Computed values

Task: estimate the PET-OMAD-S (machine-learned potential) result for rhombohedral MgPd4Sn2 (R-3m).
Answer: volume 17.6 Å³ per atom

Q: What does DFT (r2SCAN) give for tetragonal AlCu8Ga3Nb4 (I4/mmm)?
A: The volume is 13.9 Å³ per atom.

Q: What does PET-OMat-S (machine-learned potential) give for tetragonal AlPt2Ti (P4/mmm)?
A: The volume is 15.1 Å³ per atom.

Task: estimate the DFT-PBEsol result for Co2PdNi2 (R-3m).
Answer: volume 11.4 Å³ per atom

Q: What does PET-OMAD-S (machine-learned potential) give for Pd3Cu2Sb (P2/m)?
A: The volume is 14.5 Å³ per atom.

Q: What does SevenNet-l3i5+D3(BJ) (machine-learned potential) give for tetragonal Cs2F5MoO (I4mm)?
A: The volume is 21.7 Å³ per atom.

Q: What does DFT (r2SCAN) give for monoclinic Cu12W2Zn (C2/m)?
A: The volume is 12.4 Å³ per atom.

Q: What does hybrid DFT (HSE06) give for triclinic Cd3Ge4N8Zn (P1)?
A: The volume is 12.7 Å³ per atom.

Task: estimate the DFT (r2SCAN) result for MgHgSe2 (Pna21).
Answer: volume 27.9 Å³ per atom

Task: estimate the DFT-PBEsol result for trigonal HfP2Sb2Zr3 (P3m1).
Answer: volume 20.5 Å³ per atom

As measured, Pt (Fm-3m) has a volume of 15.09 Å³/atom (diffraction).
Task: estimate the DFT (r2SCAN) result for platinum.
Answer: volume 15.3 Å³ per atom

Q: What does DFT-PBEsol give for Sc8Te9Se3 (Pm)?
A: The volume is 24.1 Å³ per atom.